Relaxed structures from a DFT study of Au on Ge's site in GeO2 (P3121)

They can include metastable forms and reference structures, such as a clean host or a free molecule. Learned potentials proposed many of the starting structures, and made any amorphous part.

A periodic cell (AuGe23O48, charge -1), relaxed in HSE06 with forces of up to 0.17 eV/Å left:
72
Lattice="-4.9875 -8.6387 0 -9.9751 0 0 0 0 -11.3487" pbc="T T T"
Ge -11.116 -2.017 -11.315
O -1.75 -0.439 -10.864
O -6.279 -0.041 -10.914
O -4.249 -4.901 -10.76
O -9.305 -4.749 -10.832
O -14.026 -7.958 -10.661
O -6.226 -2.889 -10.04
O -8.703 -7.302 -9.94
O -11.376 -3.092 -9.945
Ge -5.291 -4.275 -9.501
Au -7.636 -0.004 -9.456
Ge -2.701 0.001 -9.457
Ge -10.28 -4.365 -9.414
O -6.39 -5.543 -8.967
O -3.71 -1.341 -8.98
O -11.225 -5.741 -8.871
O -9.039 -0.679 -8.25
O -9.227 -3.743 -8.163
O -4.316 -3.894 -8.082
O -11.264 -8.596 -7.998
O -6.744 -8.196 -8.046
Ge -10.974 -6.92 -7.562
Ge -6.13 -6.619 -7.597
Ge -3.627 -2.372 -7.57
Ge -8.699 -2.205 -7.471
O -4.423 -6.735 -7.223
O -9.287 -6.847 -7.081
O -7.023 -2.612 -7.079
O -1.984 -2.653 -7.015
O -11.865 -6.227 -6.187
O -4.465 -1.678 -6.189
O -6.871 -5.993 -6.125
O -9.456 -1.949 -5.895
Ge -13.557 -6.281 -5.752
Ge -6.145 -1.908 -5.739
Ge -8.546 -6.205 -5.637
Ge -1.186 -2.025 -5.576
O -4.137 -4.712 -5.179
O -6.806 -0.399 -5.15
O -1.775 -0.427 -5.16
O -9.245 -4.689 -5.129
O -13.872 -7.385 -4.415
O -8.781 -7.307 -4.286
O -6.245 -2.982 -4.346
O -11.37 -3.084 -4.187
Ge -5.227 -4.314 -3.856
Ge -7.765 -8.638 -3.786
Ge -7.833 -0.002 -3.782
Ge -10.215 -4.322 -3.707
O -6.38 -5.555 -3.382
O -3.786 -1.337 -3.293
O -11.232 -5.655 -3.219
O -8.883 -1.259 -3.152
O -11.801 -8.239 -2.41
O -6.771 -8.209 -2.406
O -9.128 -3.925 -2.381
O -4.259 -3.946 -2.434
Ge -6.173 -6.614 -1.992
Ge -3.554 -2.43 -1.934
Ge -11.134 -6.731 -1.828
Ge -8.568 -2.357 -1.81
O -4.467 -6.698 -1.675
O -9.452 -6.961 -1.385
O -1.882 -2.645 -1.438
O -6.875 -2.414 -1.378
O -6.973 -5.987 -0.553
O -12.012 -6.026 -0.488
O -4.298 -1.772 -0.498
O -9.408 -1.905 -0.338
Ge -13.687 -6.437 -0.099
Ge -8.616 -6.27 0
Ge -5.982 -1.716 -0.006

A periodic cell (AuGe23O48, charge -2, atomic moments summing to 0.9 μB), relaxed in HSE06 with forces of up to 0.17 eV/Å left:
72
Lattice="-4.9875 -8.6387 0 -9.9751 0 0 0 0 -11.3487" pbc="T T T"
Ge -3.704 -6.001 -11.286
Ge -11.038 -2.076 -11.274
O -4.379 -4.37 -11.047
O -9.223 -4.723 -10.789
O -1.601 -0.465 -10.8
O -8.69 -7.314 -9.982
O -6.171 -2.477 -10.036
O -11.31 -3.159 -9.916
O -4.056 -6.692 -9.749
Ge -5.311 -3.952 -9.611
Ge -7.619 -8.585 -9.473
Ge -10.247 -4.465 -9.372
Au -13.667 -8.585 -9.326
O -8.881 -1.895 -9.059
O -11.291 -5.806 -8.991
O -6.429 -5.201 -9.013
O -3.601 -1.263 -8.887
O -6.611 -7.998 -8.177
O -4.262 -3.817 -8.19
O -11.909 -8.477 -8.08
O -9.301 -4.263 -7.895
Ge -6.143 -6.365 -7.716
Ge -11.242 -6.952 -7.642
Ge -8.603 -2.667 -7.554
Ge -3.552 -2.367 -7.532
O -9.558 -7.143 -7.084
O -4.553 -6.701 -7.079
O -6.916 -2.85 -7.06
O -1.945 -2.747 -6.955
O -7.094 -5.913 -6.302
O -11.945 -6.119 -6.216
O -4.468 -1.696 -6.188
O -9.366 -1.988 -6.102
Ge -8.711 -6.349 -5.773
Ge -3.624 -6.228 -5.685
Ge -6.141 -1.988 -5.748
Ge -11.011 -2.191 -5.543
O -6.871 -0.461 -5.318
O -9.369 -4.89 -5.072
O -4.181 -4.65 -5.146
O -1.588 -0.569 -5.144
O -13.843 -7.365 -4.355
O -8.664 -7.44 -4.389
O -6.254 -2.962 -4.276
O -11.273 -3.23 -4.153
Ge -7.816 -0.066 -3.889
Ge -5.221 -4.283 -3.776
Ge -2.641 -0.077 -3.83
Ge -10.291 -4.611 -3.587
O -6.231 -5.642 -3.326
O -8.86 -1.375 -3.326
O -3.643 -1.421 -3.338
O -11.272 -5.919 -3.039
O -11.693 -8.442 -2.588
O -6.681 -8.254 -2.417
O -9.135 -4.029 -2.364
O -4.229 -3.934 -2.381
Ge -6.076 -6.687 -1.914
Ge -8.577 -2.422 -1.927
Ge -3.555 -2.397 -1.875
Ge -11.226 -7.094 -1.532
O -9.456 -6.971 -1.374
O -6.909 -2.492 -1.393
O -4.441 -6.857 -1.33
O -1.917 -2.69 -1.336
O -6.961 -6 -0.56
O -4.359 -1.539 -0.596
O -12.026 -5.875 -0.505
O -9.425 -1.775 -0.525
Ge -6.082 -1.476 -0.168
O -11.485 -8.429 -0.073
Ge -8.613 -6.253 -0.033

A periodic cell (AuGe23O48, charge -3), relaxed in HSE06 with forces of up to 0.20 eV/Å left:
72
Lattice="-4.9875 -8.6387 0 -9.9751 0 0 0 0 -11.3487" pbc="T T T"
Ge -8.49 -6.411 -11.285
Ge -3.688 -6.261 -11.162
Ge -10.914 -1.852 -11.188
O -1.943 -0.375 -11.22
O -4.334 -4.612 -10.926
O -9.189 -4.867 -10.818
O -11.394 -3.284 -10.22
O -6.21 -2.59 -10.075
O -8.375 -7.339 -9.83
O -4.148 -7.136 -9.758
Ge -5.289 -4.014 -9.586
Ge -10.273 -4.413 -9.516
Ge -2.192 -0.026 -9.47
O -10.441 -1.022 -9.438
O -6.405 -5.236 -8.964
O -11.304 -5.678 -8.882
O -3.347 -1.272 -8.931
Au -8.68 -0.306 -8.867
O -11.853 -8.431 -8.172
O -9.242 -3.819 -8.213
O -4.28 -3.767 -8.161
O -6.695 -7.951 -7.913
Ge -11.22 -6.911 -7.631
Ge -6.172 -6.33 -7.611
Ge -8.579 -2.293 -7.619
Ge -3.485 -2.324 -7.573
O -9.532 -7.034 -7.103
O -6.942 -2.774 -7.079
O -4.531 -6.605 -7.047
O -1.96 -2.87 -6.895
O -4.44 -1.622 -6.253
O -11.923 -6.203 -6.154
O -7.1 -5.778 -6.211
O -9.369 -2.031 -6.035
Ge -6.093 -1.971 -5.775
Ge -8.71 -6.305 -5.737
Ge -3.606 -6.213 -5.629
Ge -11.022 -2.245 -5.525
O -6.902 -0.476 -5.339
O -1.628 -0.616 -5.187
O -9.472 -4.896 -5.054
O -4.079 -4.613 -5.101
O -8.666 -7.441 -4.399
O -13.82 -7.373 -4.319
O -6.137 -2.921 -4.288
O -11.294 -3.231 -4.096
Ge -7.774 -0.071 -3.861
Ge -2.618 -0.069 -3.85
Ge -5.09 -4.205 -3.715
Ge -10.301 -4.594 -3.51
O -6.111 -5.561 -3.291
O -3.628 -1.361 -3.258
O -8.825 -1.349 -3.257
O -11.234 -5.892 -2.872
O -11.575 -8.435 -2.634
O -6.552 -8.202 -2.553
O -9.061 -4.029 -2.384
O -4.036 -3.908 -2.361
Ge -6.001 -6.671 -1.922
Ge -8.527 -2.436 -1.887
Ge -3.326 -2.376 -1.836
O -6.824 -2.569 -1.472
Ge -11.154 -7.177 -1.445
O -1.653 -2.53 -1.406
O -9.387 -7.12 -1.264
O -4.385 -6.938 -1.324
O -6.917 -5.983 -0.602
O -4.276 -1.755 -0.517
O -9.229 -1.81 -0.405
O -12 -6.062 -0.341
Ge -5.998 -1.602 -0.215
O -11.447 -8.575 -0.093

A periodic cell (AuGe23O48, charge +5), relaxed in HSE06 with forces of up to 0.39 eV/Å left:
72
Lattice="-4.9875 -8.6387 0 -9.9751 0 0 0 0 -11.3487" pbc="T T T"
Ge -8.818 -6.252 -11.289
Ge -1.055 -1.817 -11.301
O -4.732 -4.325 -11
O -1.736 -0.269 -10.84
O -9.287 -4.69 -10.713
O -8.307 -1.573 -10.248
O -9.091 -7.619 -10.05
Au -10.967 -8.568 -9.987
O -11.112 -2.76 -9.845
O -7.956 -0.486 -9.827
O -6.32 -2.941 -9.681
Ge -2.767 -0.085 -9.424
Ge -10.238 -4.183 -9.317
Ge -5.37 -4.361 -9.172
O -6.256 -5.814 -8.959
O -3.771 -1.467 -9.027
O -11.374 -5.425 -8.876
O -11.52 -8.144 -8.187
O -9.023 -3.846 -8.097
O -6.933 -8.273 -7.964
O -4.178 -4.038 -7.976
Ge -6.159 -6.781 -7.466
Ge -11.16 -6.558 -7.54
Ge -3.61 -2.418 -7.538
O -9.447 -6.66 -7.121
O -4.488 -6.986 -7.047
O -1.947 -2.588 -7.031
Ge -8.686 -3.082 -6.591
O -6.973 -2.837 -6.616
O -4.438 -1.653 -6.198
O -11.997 -6.024 -6.112
O -6.947 -5.918 -6.139
O -9.529 -1.673 -6.034
Ge -8.621 -6.154 -5.697
Ge -3.678 -6.323 -5.636
Ge -1.267 -1.771 -5.638
Ge -6.016 -1.869 -5.484
O -9.208 -4.428 -5.287
O -1.862 -0.186 -5.209
O -4.261 -4.747 -5.069
O -6.647 -0.295 -5.072
O -13.892 -7.386 -4.26
O -8.863 -7.085 -4.234
O -11.424 -2.823 -4.213
O -6.04 -2.826 -3.984
Ge -7.835 -8.443 -3.816
Ge -5.319 -4.38 -3.756
Ge -10.359 -4.149 -3.827
Ge -12.75 -8.609 -3.747
O -11.297 -5.577 -3.488
O -8.573 -1.474 -3.315
O -3.884 -1.179 -3.331
O -6.452 -5.541 -3.14
O -6.879 -8.24 -2.353
O -9.384 -3.952 -2.391
O -11.981 -8.052 -2.269
O -4.162 -3.928 -2.25
Ge -11.225 -6.509 -1.996
Ge -3.48 -2.22 -2.038
Ge -8.528 -2.503 -1.924
Ge -6.328 -6.684 -1.792
O -9.655 -6.876 -1.333
O -4.619 -6.696 -1.342
O -6.997 -3.194 -1.344
O -1.994 -2.589 -1.252
Ge -3.802 -5.24 -0.913
O -12.095 -5.553 -0.729
O -9.372 -1.611 -0.601
O -4.51 -1.751 -0.475
O -5.74 -0.896 -0.445
O -7.127 -6.122 -0.336
Ge -5.942 -2.873 -0.035

A periodic cell (AuGe23O48, charge +1, atomic moments summing to 1.8 μB), relaxed in HSE06 with forces of up to 0.34 eV/Å left:
72
Lattice="-4.9875 -8.6387 0 -9.9751 0 0 0 0 -11.3487" pbc="T T T"
Ge -11.125 -2.004 -11.319
O -7.17 -0.463 -11.188
O -4.209 -4.534 -10.923
O -9.193 -4.713 -10.844
O -1.706 -0.421 -10.806
O -8.789 -7.337 -9.977
O -13.236 -6.843 -9.886
O -11.213 -3.034 -9.89
O -6.211 -2.907 -9.948
Ge -5.191 -4.257 -9.48
Ge -2.753 0 -9.457
Ge -10.18 -4.374 -9.436
Au -7.897 -0.008 -9.445
O -11.196 -5.734 -8.964
O -6.194 -5.626 -9.041
O -8.368 -1.774 -9.036
O -3.797 -1.306 -8.941
O -6.705 -8.214 -8.101
O -4.201 -3.929 -8.071
O -9.196 -4.101 -7.996
O -12.151 -8.186 -7.711
Ge -6.135 -6.635 -7.595
Ge -3.596 -2.368 -7.552
Ge -11.199 -6.657 -7.474
Ge -8.507 -2.593 -7.435
O -1.919 -2.574 -7.096
O -9.568 -7.064 -6.99
O -4.499 -6.868 -7.034
O -6.858 -2.765 -6.911
O -7.033 -5.967 -6.254
O -12.01 -5.855 -6.153
O -9.409 -1.688 -6.243
O -4.406 -1.691 -6.146
Ge -8.654 -6.292 -5.69
Ge -1.101 -1.899 -5.7
Ge -3.68 -6.205 -5.629
Ge -6.043 -1.941 -5.582
O -9.252 -4.699 -5.251
O -6.719 -0.376 -5.164
O -1.696 -0.337 -5.184
O -4.315 -4.658 -5.124
O -13.766 -7.309 -4.264
O -8.729 -7.302 -4.256
O -11.267 -2.963 -4.313
O -6.266 -2.932 -4.15
Ge -10.272 -4.33 -3.87
Ge -7.691 -8.634 -3.78
Ge -7.744 -0.002 -3.781
Ge -5.282 -4.308 -3.701
O -11.243 -5.72 -3.434
O -8.78 -1.331 -3.297
O -3.744 -1.327 -3.312
O -6.261 -5.683 -3.246
O -11.711 -8.263 -2.393
O -6.687 -8.3 -2.371
O -9.306 -3.986 -2.446
O -4.267 -3.93 -2.318
Ge -11.022 -6.7 -1.997
Ge -6.082 -6.742 -1.856
Ge -8.669 -2.441 -1.937
Ge -3.67 -2.337 -1.879
O -9.389 -6.951 -1.424
O -7.021 -2.784 -1.419
O -4.421 -6.969 -1.291
O -2.048 -2.661 -1.317
O -11.835 -5.848 -0.679
O -4.587 -1.57 -0.579
O -6.908 -6.059 -0.47
O -9.488 -1.781 -0.533
Ge -3.503 -6.019 -0.152
Ge -6.213 -1.991 -0.088
Ge -8.584 -6.272 -0.015

A periodic cell (AuGe23O48, charge +3), relaxed in HSE06 with forces of up to 0.27 eV/Å left:
72
Lattice="-4.9875 -8.6387 0 -9.9751 0 0 0 0 -11.3487" pbc="T T T"
Ge -10.905 -1.835 -11.228
O -6.447 -0.235 -11.073
O -9.235 -4.66 -10.853
O -4.032 -4.5 -10.804
O -1.589 -0.294 -10.747
O -8.815 -7.318 -10.031
O -6.186 -2.897 -10.01
Au -7.984 -0.335 -9.934
O -10.982 -2.848 -9.788
Ge -7.788 -8.611 -9.474
Ge -5.216 -4.27 -9.507
Ge -10.204 -4.401 -9.417
O -11.37 -5.664 -9.114
O -6.199 -5.673 -9.138
O -3.707 -1.412 -9.069
O -9.602 -0.34 -8.782
O -11.982 -8.41 -8.343
O -9.904 -1.423 -8.307
O -6.975 -8.144 -7.993
O -9.132 -4.261 -8.026
O -4.32 -3.937 -8.037
Ge -11.317 -6.848 -7.809
Ge -6.234 -6.598 -7.639
Ge -3.653 -2.38 -7.598
O -9.675 -7.097 -7.162
O -4.609 -6.867 -7.063
O -2.033 -2.687 -6.988
O -6.954 -2.973 -6.707
Ge -8.626 -3.405 -6.618
O -12.017 -6.123 -6.364
O -7.198 -5.865 -6.352
O -4.499 -1.581 -6.277
O -9.474 -1.94 -6.127
Ge -8.787 -6.4 -5.842
Ge -3.662 -6.229 -5.733
Ge -1.217 -1.929 -5.65
Ge -6.055 -1.932 -5.584
O -9.189 -4.618 -5.293
O -6.861 -0.421 -5.248
O -1.682 -0.297 -5.235
O -4.119 -4.629 -5.127
O -8.796 -7.306 -4.346
O -13.784 -7.246 -4.3
O -11.259 -2.923 -4.192
O -5.99 -2.812 -4.045
Ge -12.743 -8.566 -3.819
Ge -7.686 -8.578 -3.848
Ge -5.112 -4.28 -3.743
Ge -10.127 -4.158 -3.724
O -10.997 -5.639 -3.502
O -3.569 -1.403 -3.369
O -6.235 -5.522 -3.285
O -8.761 -1.21 -3.149
O -11.664 -8.172 -2.491
O -6.744 -8.198 -2.414
O -9.105 -3.791 -2.348
O -3.953 -3.989 -2.248
Ge -10.977 -6.639 -2.044
Ge -6.161 -6.632 -1.916
Ge -3.3 -2.273 -1.89
Ge -8.398 -2.259 -1.798
O -9.37 -6.896 -1.439
O -4.468 -6.743 -1.407
O -6.743 -2.589 -1.39
O -1.658 -2.55 -1.315
Ge -3.6 -5.325 -0.899
O -11.887 -5.692 -0.85
O -6.94 -5.927 -0.525
O -4.18 -1.651 -0.531
O -9.144 -1.526 -0.252
Ge -8.594 -6.209 -0.02
Ge -5.851 -1.86 -0.044

A periodic cell (AuGe23O48, charge +3, atomic moments summing to 3.5 μB), relaxed in HSE06 with forces of up to 0.54 eV/Å left:
72
Lattice="-4.9875 -8.6387 0 -9.9751 0 0 0 0 -11.3487" pbc="T T T"
Ge -8.704 -6.269 -11.343
Ge -11.029 -1.96 -11.307
O -6.483 -0.358 -11.291
O -1.737 -0.403 -10.854
O -9.361 -4.736 -10.844
O -4.119 -4.576 -10.799
O -8.879 -7.411 -9.984
O -6.308 -2.945 -10.031
O -11.263 -2.961 -9.88
O -13.949 -8.329 -9.584
Au -11.112 -8.619 -9.477
Ge -7.703 -8.634 -9.457
Ge -5.288 -4.288 -9.512
Ge -10.291 -4.338 -9.414
O -6.241 -5.688 -9.072
O -9.25 -0.742 -9.043
O -11.309 -5.678 -8.884
O -3.869 -1.24 -8.949
O -9.121 -4.022 -8.135
O -4.375 -3.9 -8.068
O -6.761 -8.201 -8.044
O -11.449 -8.27 -7.655
Ge -6.042 -6.655 -7.617
Ge -3.71 -2.366 -7.58
Ge -11.082 -6.545 -7.368
O -4.374 -6.844 -7.118
O -2.042 -2.602 -7.103
O -9.37 -6.744 -7.04
Ge -8.684 -3.219 -6.683
O -6.989 -2.884 -6.731
O -6.827 -5.94 -6.192
O -4.502 -1.632 -6.195
O -11.958 -5.832 -6.058
O -9.544 -1.815 -6.139
Ge -8.452 -6.248 -5.66
Ge -1.273 -1.901 -5.697
Ge -3.653 -6.206 -5.648
Ge -6.086 -1.934 -5.531
O -9.092 -4.526 -5.317
O -1.799 -0.313 -5.206
O -4.265 -4.653 -5.097
O -6.823 -0.403 -5.147
O -13.855 -7.292 -4.288
O -11.39 -3.016 -4.328
O -8.726 -7.215 -4.236
O -6.117 -2.88 -4.036
Ge -10.265 -4.251 -3.857
Ge -12.839 -8.634 -3.789
Ge -7.761 -8.624 -3.785
Ge -5.277 -4.364 -3.716
O -11.099 -5.739 -3.541
O -3.742 -1.397 -3.35
O -8.86 -1.337 -3.275
O -6.391 -5.604 -3.232
O -9.25 -3.973 -2.477
O -6.794 -8.303 -2.357
O -11.8 -8.221 -2.442
O -4.096 -4.087 -2.264
Ge -11.069 -6.691 -2.053
Ge -6.254 -6.72 -1.864
Ge -8.632 -2.425 -1.917
Ge -3.464 -2.361 -1.924
O -6.965 -2.814 -1.504
O -9.486 -6.995 -1.388
O -4.554 -6.806 -1.41
O -1.836 -2.654 -1.396
Ge -3.686 -5.395 -0.896
O -11.968 -5.74 -0.85
O -7.036 -6.026 -0.462
O -4.383 -1.861 -0.545
O -9.355 -1.79 -0.446
Ge -6.09 -2.084 -0.203

A periodic cell (AuGe23O48, charge +2, atomic moments summing to 0.8 μB), relaxed in HSE06 with forces of up to 0.26 eV/Å left:
72
Lattice="-4.9875 -8.6387 0 -9.9751 0 0 0 0 -11.3487" pbc="T T T"
Ge -8.618 -6.237 -11.338
Ge -10.999 -1.976 -11.292
O -9.28 -4.702 -10.842
O -4.066 -4.573 -10.806
O -1.661 -0.407 -10.826
O -6.252 -2.895 -10.068
O -8.777 -7.334 -9.985
O -11.251 -3.025 -9.903
Au -12.138 -8.541 -9.607
Ge -7.712 -8.623 -9.478
Ge -5.256 -4.234 -9.541
Ge -10.269 -4.396 -9.424
O -6.228 -5.629 -9.113
O -3.784 -1.296 -9.009
O -9.209 -0.111 -8.956
O -11.295 -5.725 -8.948
O -9.51 -1.261 -8.693
O -6.776 -8.161 -8.055
O -9.151 -4.123 -8.077
O -4.34 -3.891 -8.084
O -11.956 -8.227 -7.686
Ge -6.101 -6.594 -7.647
Ge -3.667 -2.35 -7.615
Ge -11.179 -6.696 -7.47
O -4.453 -6.762 -7.105
O -2.009 -2.6 -7.085
O -9.483 -6.957 -7.04
Ge -8.67 -3.292 -6.654
O -6.982 -2.917 -6.744
O -6.968 -5.887 -6.268
O -4.481 -1.635 -6.225
O -11.926 -5.813 -6.14
O -9.501 -1.896 -6.03
Ge -8.566 -6.317 -5.731
Ge -3.608 -6.167 -5.692
Ge -1.25 -1.921 -5.67
Ge -6.069 -1.935 -5.581
O -9.128 -4.578 -5.325
O -6.793 -0.409 -5.172
O -1.752 -0.315 -5.203
O -4.21 -4.618 -5.101
O -13.8 -7.258 -4.324
O -11.386 -3.014 -4.284
O -8.717 -7.231 -4.25
O -6.096 -2.865 -4.067
Ge -12.788 -8.598 -3.814
Ge -7.729 -8.613 -3.796
Ge -10.218 -4.221 -3.829
Ge -5.236 -4.334 -3.733
O -11.041 -5.712 -3.522
O -3.693 -1.397 -3.359
O -6.329 -5.599 -3.269
O -8.828 -1.248 -3.213
O -11.692 -8.196 -2.513
O -9.145 -3.906 -2.502
O -6.758 -8.279 -2.371
O -4.065 -4.06 -2.265
Ge -10.999 -6.679 -2.039
Ge -6.195 -6.699 -1.89
Ge -8.539 -2.366 -1.886
Ge -3.421 -2.337 -1.913
O -6.867 -2.707 -1.48
O -9.396 -6.931 -1.411
O -4.491 -6.79 -1.442
O -1.79 -2.652 -1.401
O -11.921 -5.716 -0.866
Ge -3.64 -5.369 -0.913
O -6.959 -5.972 -0.502
O -4.299 -1.784 -0.538
O -9.32 -1.789 -0.415
Ge -6.016 -1.905 -0.164
O -6.521 -0.235 -0.033

A periodic cell (AuGe23O48, charge +4, atomic moments summing to 0.9 μB), relaxed in HSE06 with forces of up to 0.33 eV/Å left:
72
Lattice="-4.9875 -8.6387 0 -9.9751 0 0 0 0 -11.3487" pbc="T T T"
O -6.52 -0.271 -11.331
O -4.255 -4.462 -10.853
O -1.774 -0.356 -10.886
O -9.408 -4.767 -10.8
O -9.11 -7.593 -10.019
O -6.27 -2.779 -9.968
O -11.221 -2.853 -9.895
Au -10.999 -8.421 -9.587
Ge -5.336 -4.206 -9.483
Ge -2.743 -0.084 -9.461
Ge -10.31 -4.249 -9.386
O -8.593 -1.332 -9.324
O -6.334 -5.582 -9.063
O -8.168 -0.245 -9.032
O -3.821 -1.35 -8.942
O -11.35 -5.568 -8.843
O -6.816 -8.14 -8.102
O -9.117 -3.925 -8.139
O -4.361 -3.948 -8.049
O -11.065 -8.161 -7.713
Ge -6.077 -6.606 -7.66
Ge -3.675 -2.43 -7.54
Ge -11.041 -6.389 -7.325
O -4.396 -6.835 -7.211
O -9.317 -6.525 -7.058
O -2 -2.643 -7.084
O -6.972 -2.901 -6.71
Ge -8.672 -3.211 -6.633
O -6.775 -5.967 -6.15
O -9.525 -1.775 -6.155
O -4.471 -1.669 -6.176
O -12.012 -5.882 -6.01
Ge -3.736 -6.238 -5.691
Ge -1.244 -1.887 -5.692
Ge -8.405 -6.211 -5.61
Ge -6.058 -1.955 -5.515
O -9.058 -4.492 -5.254
O -6.802 -0.404 -5.207
O -1.811 -0.304 -5.236
O -4.329 -4.699 -5.085
O -13.95 -7.375 -4.38
O -8.761 -7.234 -4.254
O -11.364 -2.988 -4.312
O -6.128 -2.881 -4.011
Ge -7.892 -0.031 -3.879
Ge -10.262 -4.224 -3.8
Ge -2.791 -0.002 -3.815
Ge -5.332 -4.391 -3.7
O -11.126 -5.706 -3.539
O -8.824 -1.429 -3.369
O -3.76 -1.417 -3.404
O -6.478 -5.585 -3.157
O -11.928 -8.208 -2.482
O -6.833 -8.324 -2.372
O -9.267 -3.975 -2.398
O -4.137 -4.08 -2.269
Ge -11.193 -6.687 -2.079
Ge -3.493 -2.356 -1.96
Ge -8.62 -2.405 -1.926
Ge -6.336 -6.747 -1.819
O -9.623 -7.039 -1.389
O -4.637 -6.783 -1.369
O -6.969 -2.784 -1.446
O -1.871 -2.665 -1.416
Ge -3.768 -5.364 -0.885
O -12.055 -5.744 -0.845
O -4.378 -1.748 -0.594
O -9.402 -1.676 -0.53
O -7.159 -6.184 -0.373
Ge -6.059 -2.013 -0.194
Ge -8.855 -6.303 -0.017
Ge -11.061 -1.908 -0.024

A periodic cell (AuGe23O48, charge +5), relaxed in DD-RSH-CAM with forces of up to 0.41 eV/Å left:
72
Lattice="-4.9875 -8.6387 0 -9.9751 0 0 0 0 -11.3487" pbc="T T T"
Ge -8.823 -6.314 -11.284
Ge -11.045 -1.899 -11.307
O -4.749 -4.295 -11.06
O -1.746 -0.393 -10.792
O -9.213 -4.81 -10.603
O -9.052 -7.665 -10.06
O -8.257 -1.559 -10.097
Au -10.894 -8.589 -9.913
O -11.113 -2.9 -9.922
O -6.27 -2.934 -9.727
O -7.879 -0.518 -9.681
Ge -2.737 -0.093 -9.417
Ge -10.237 -4.25 -9.325
Ge -5.305 -4.319 -9.25
O -6.183 -5.725 -8.966
O -11.33 -5.489 -8.87
O -3.757 -1.39 -8.937
O -11.415 -8.135 -8.147
O -4.113 -3.971 -8.108
O -9.153 -3.814 -8.062
O -6.916 -8.152 -8.038
Ge -6.165 -6.697 -7.517
Ge -11.155 -6.546 -7.513
Ge -3.632 -2.403 -7.527
O -4.555 -6.924 -7.02
O -9.495 -6.606 -7.044
O -2.018 -2.563 -6.979
Ge -8.737 -3.127 -6.578
O -7.058 -2.858 -6.586
O -12.067 -6.059 -6.155
O -6.991 -5.892 -6.22
O -4.551 -1.736 -6.245
O -9.577 -1.746 -6.041
Ge -8.6 -6.144 -5.691
Ge -3.707 -6.341 -5.642
Ge -1.277 -1.812 -5.62
Ge -6.082 -1.907 -5.502
O -9.189 -4.446 -5.286
O -1.903 -0.271 -5.208
O -6.707 -0.37 -5.074
O -4.296 -4.815 -5.036
O -13.861 -7.431 -4.324
O -8.756 -7.085 -4.268
O -11.352 -2.852 -4.215
O -5.985 -2.819 -4.015
Ge -12.744 -8.609 -3.756
Ge -7.797 -8.45 -3.828
Ge -5.306 -4.352 -3.757
Ge -10.297 -4.146 -3.832
O -11.178 -5.567 -3.489
O -3.825 -1.133 -3.267
O -8.55 -1.411 -3.229
O -6.411 -5.454 -3.076
O -9.307 -3.918 -2.455
O -6.819 -8.165 -2.441
O -11.972 -7.978 -2.346
O -4.176 -3.882 -2.268
Ge -11.24 -6.474 -2.018
Ge -3.51 -2.2 -2.016
Ge -8.562 -2.473 -1.899
Ge -6.323 -6.651 -1.819
O -9.756 -6.868 -1.254
O -4.656 -6.608 -1.34
O -7.025 -3.104 -1.322
O -2.068 -2.573 -1.229
Ge -3.831 -5.18 -0.969
O -12.156 -5.517 -0.837
O -9.435 -1.732 -0.584
O -4.535 -1.768 -0.498
O -7.181 -6.218 -0.391
O -5.71 -0.904 -0.383
Ge -5.957 -2.848 -0.06

A periodic cell (AuGe23O48, charge +4, atomic moments summing to 2.5 μB), relaxed in DD-RSH-CAM with forces of up to 0.40 eV/Å left:
72
Lattice="-4.9875 -8.6387 0 -9.9751 0 0 0 0 -11.3487" pbc="T T T"
Ge -8.811 -6.364 -11.343
Ge -11.025 -1.948 -11.306
O -4.205 -4.482 -10.876
O -9.366 -4.854 -10.771
O -1.738 -0.444 -10.806
O -6.233 -2.874 -10.05
O -8.981 -7.57 -10.037
O -11.109 -2.919 -9.879
Au -11.04 -8.448 -9.568
Ge -5.256 -4.224 -9.517
Ge -2.722 -0.037 -9.459
Ge -10.227 -4.299 -9.394
O -8.918 -1.129 -9.157
O -8.488 -0.022 -9.243
O -6.216 -5.57 -9.069
O -3.791 -1.261 -8.89
O -11.298 -5.552 -8.821
O -6.802 -8.079 -8.135
O -9.123 -4.007 -8.091
O -4.349 -3.845 -8.115
Ge -6.089 -6.58 -7.676
O -11.3 -8.117 -7.642
Ge -3.705 -2.364 -7.55
Ge -11.099 -6.332 -7.311
O -4.462 -6.776 -7.143
O -9.454 -6.66 -6.976
O -2.09 -2.609 -7.021
Ge -8.681 -3.261 -6.636
O -7.018 -2.939 -6.614
O -6.889 -5.948 -6.259
O -9.563 -1.889 -6.158
O -4.581 -1.684 -6.232
O -12.09 -5.859 -6.043
Ge -3.763 -6.255 -5.654
Ge -8.45 -6.241 -5.655
Ge -1.252 -1.933 -5.686
Ge -6.09 -1.986 -5.489
O -9.081 -4.548 -5.3
O -1.776 -0.367 -5.236
O -6.85 -0.495 -5.131
O -4.355 -4.759 -5.038
O -13.88 -7.398 -4.377
O -8.635 -7.249 -4.297
O -11.315 -3.038 -4.346
O -6.016 -2.861 -3.993
Ge -10.221 -4.246 -3.854
Ge -7.683 -8.626 -3.832
Ge -7.861 -0.024 -3.821
Ge -5.279 -4.36 -3.664
O -11.004 -5.732 -3.57
O -3.608 -1.393 -3.378
O -8.793 -1.362 -3.267
O -6.397 -5.524 -3.114
O -11.888 -8.13 -2.497
O -9.269 -3.936 -2.474
O -6.757 -8.24 -2.437
O -4.106 -4.022 -2.259
Ge -11.15 -6.642 -2.105
Ge -3.452 -2.322 -1.955
Ge -8.651 -2.419 -1.924
Ge -6.298 -6.702 -1.836
O -7.013 -2.796 -1.485
O -9.68 -7.039 -1.313
O -4.641 -6.695 -1.348
O -1.903 -2.622 -1.317
O -12.06 -5.695 -0.958
Ge -3.739 -5.317 -0.924
O -4.449 -1.75 -0.68
O -9.403 -1.767 -0.516
O -7.171 -6.205 -0.443
Ge -6.052 -2.163 -0.25
O -6.537 -0.401 -0.021
